{"formula": "trigonal LaAgCd2Te4", "sg": "P3m1", "xc": "r2SCAN+rVV10", "volume [Å³/atom]": 34.2}
{"formula": "KBaInP2", "sg": "Cmc21", "xc": "PBE", "formation energy [eV/atom]": -0.64}
{"formula": "monoclinic Li7N2Cl", "sg": "Cm", "xc": "r2SCANh", "net magnetic moment [μB/atom]": 0.00}
{"formula": "tetragonal PaCo2Ga2", "sg": "I4/mmm", "xc": "r²SCAN", "largest atomic moment [μB]": 1.15, "magnetisation [T]": 0.00, "size of the spin polarisation at Fermi level [%]": 0.0}
{"formula": "cubic LiNi2O4", "sg": "Fd-3m", "xc": "r2SCANh", "density [g/cm³]": 4.92}
{"formula": "tetragonal KMnTaCl7", "sg": "P42/mmc", "xc": "r2SCAN+rVV10", "formation energy [eV/atom]": -1.75}
{"formula": "tetragonal CoTiSb2O6", "sg": "I-42d", "xc": "r2SCAN+U", "volume [Å³/atom]": 15.5}
{"formula": "trigonal Mn2I3Br", "sg": "P3m1", "xc": "r2SCAN+rVV10", "remark": "the magnetic order is undecided", "net magnetic moment [μB/atom]": 0.00}
{"formula": "Cr2F7", "sg": "P-1", "xc": "r²SCAN", "formation energy [eV/atom]": -2.83}
{"formula": "RbPt2B2", "sg": "Fddd", "xc": "r²SCAN", "volume [Å³/atom]": 16.6}
{"formula": "TiV", "sg": "Fd-3m", "xc": "PBE", "net magnetic moment [μB/atom]": 0.00}
{"formula": "cubic Lu10Mn12AlC18", "sg": "I-43m", "xc": "r²SCAN", "formation energy [eV/atom]": -0.37}
{"formula": "monoclinic Mg2TaWN5", "sg": "Cm", "xc": "r²SCAN", "volume [Å³/atom]": 11.2}
{"formula": "monoclinic RuOF3", "sg": "C2", "xc": "r²SCAN", "formation energy [eV/atom]": -1.70}
{"formula": "cubic MnRh2S4", "sg": "Fd-3m", "xc": "r2SCAN+rVV10", "density [g/cm³]": 5.21, "cohesive energy [eV/atom]": 4.69}
{"formula": "orthorhombic UNF2", "sg": "Cmcm", "xc": "r2SCAN+rVV10", "remark": "the magnetic order is undecided", "largest atomic moment [μB]": 0.97, "magnetisation [T]": 0.23, "lead of parallel spins over the best other order [meV per magnetic atom]": 0.0}
{"formula": "cubic BiOBr (bismuth oxybromide)", "sg": "P213", "xc": "HSEsol", "volume [Å³/atom]": 21.1, "expt.": "BiOBr (P4/nmm): volume 20.64 Å³/atom (diffraction)"}
{"formula": "monoclinic BiSb3O8", "sg": "C2", "xc": "an optimally tuned hybrid with spin-orbit coupling", "calculated band gap [eV]": 4.08}
{"formula": "triclinic TcAsP3", "sg": "P-1", "xc": "r²SCAN", "energy given off on taking up O2 [eV per molecule]": 5.64, "mass that the first step takes up as O2 [%]": 57.2}
{"formula": "rhombohedral Hf4ZrO10", "sg": "R-3m", "xc": "r²SCAN", "bulk modulus [GPa]": 268}
{"formula": "MgNi2Ga2Bi", "sg": "P-3m1", "xc": "r²SCAN", "bulk modulus [GPa]": 46}
{"formula": "monoclinic MnRuOCl4", "sg": "C2/m", "xc": "r2SCAN+U", "net magnetic moment [μB/atom]": 0.00}
{"formula": "tetragonal LiMnGa4", "sg": "P42/mmc", "xc": "r²SCAN", "net magnetic moment [μB/atom]": 0.00}
{"formula": "triclinic Y6PtI10", "sg": "P-1", "case": "start: r²SCAN", "xc": "G0W0@r2SCAN", "least direct gap by G0W0 from r2SCAN [eV]": 1.46, "excess of the least direct gap over the band gap by G0W0 from r2SCAN [eV]": 0.12}